Calculated properties

beryllium (P6₃/mmc); PBEsol; length of lattice vector a 2.261 angstrom; unit cell dimension c 3.551 angstrom; calculated density 1.903 g/cc; average nearest-neighbor distance 2.204 angstrom [measured: a = 2.286, c = 3.589 Å (hcp, single crystal, 300 K, single-crystal energy-dispersive XRD), density 1.83 g/cm³ (fiber)]
ScInGa2O6 (Cm), +2% biaxial strain in the (001) plane; PBE; length of lattice vector a 13.16 angstrom; b-axis lattice constant 3.302 angstrom; unit cell dimension c 6.067 angstrom; calculated density 5.140 g/cc; average nearest-neighbor distance 1.961 angstrom; min. O–1NN distance 1.907 angstrom
Ti2InC (P63/mmc), +1.5% biaxial strain in the (11-20) plane; PBEsol; length of lattice vector a 3.139 angstrom; unit cell dimension c 14.24 angstrom; calculated density 6.149 g/cc; average nearest-neighbor distance 2.342 angstrom; min. C–1NN distance 2.109 angstrom; maximum distance from C to its first-shell neighbors 2.131 angstrom [measured: unstrained Ti2InC (MAX phase, P63/mmc): a = 3.13, c = 14.06 Å; unstrained Ti2InC (P63/mmc): density 6.19 g/cm³ (X-ray diffraction)]
Os₂NiO₆ (R3̄m); PBE+U; length of lattice vector a 10.37 angstrom; unit cell dimension c 11.03 angstrom
In₂Ga₂As₃P (P3m1); PBEsol; length of lattice vector a 4.104 angstrom; unit cell dimension c 13.56 angstrom; calculated density 5.245 g/cc; average nearest-neighbor distance 2.480 angstrom; min. As–1NN distance 2.467 angstrom; maximum distance from As to its first-shell neighbors 2.635 angstrom
ReMn₅Pt₂ (Amm2), under uniaxial strain of -2.4% in the [001] direction; PBEsol; length of lattice vector a 4.093 angstrom; b-axis lattice constant 5.316 angstrom; unit cell dimension c 8.782 angstrom; calculated density 14.79 g/cc; average nearest-neighbor distance 2.415 angstrom; min. Pt–1NN distance 2.498 angstrom
lanthanum ferrite (R3m); PBE; length of lattice vector a 5.570 angstrom; unit cell dimension c 6.930 angstrom; calculated density 6.495 g/cc; average nearest-neighbor distance 2.035 angstrom [measured: LaFeO3 (orthorhombic, Pnma): density 6.63 g/cm³]
LaYTaNbO₈ (P2), +0.75% (001) biaxial strain; PBEsol; length of lattice vector a 5.227 angstrom; b-axis lattice constant 5.589 angstrom; unit cell dimension c 5.344 angstrom; calculated density 6.745 g/cc; average nearest-neighbor distance 1.989 angstrom; min. La–1NN distance 2.387 angstrom